1. CuAl₂ (Cmcm): PBEsol bulk modulus 106 GPa; vs observed: CuAl2 (I4/mcm): bulk modulus 117 GPa (powder, equation of state fit)
2. In₂AlP₃ (Imm2): PET-OMAD-S (machine-learned potential) bulk modulus 70 GPa
3. ZrCoAs (F4̄3m): LDA bulk modulus 178 GPa
4. Li2CuSn (F-43m): LDA bulk modulus 69 GPa
5. TaP (I4₁md), at p = 2 GPa: PET-OMAD-S (machine-learned potential) bulk modulus 210 GPa; vs observed: TaP (I41md) at ambient pressure: bulk modulus 225 GPa (synchrotron XRD in a diamond anvil cell)
6. 1T-PdTe₂, at p = 1 GPa: PBEsol bulk modulus 76 GPa; vs observed: PdTe2 (trigonal CdI2 type, P-3m1): bulk modulus 102 GPa (high-pressure X-ray diffraction)
7. rock-salt YSb: PBEsol bulk modulus 65 GPa; vs observed: bulk modulus 66 GPa (NaCl type)
8. TaVC₂ (P6̄m2): PET-MAD-S 1.6 (machine-learned potential) bulk modulus 231 GPa
9. ordered CuI₀.₅Cl₀.₅ (P4̄m2): PBEsol bulk modulus 53 GPa
10. YHg (Pm3̄m): PET-OMAD-S (machine-learned potential) bulk modulus 67 GPa
11. Pb₃STe₂ (P3̄m1): PBEsol bulk modulus 49 GPa
12. TiVMoC₂ (R3m): PBEsol bulk modulus 248 GPa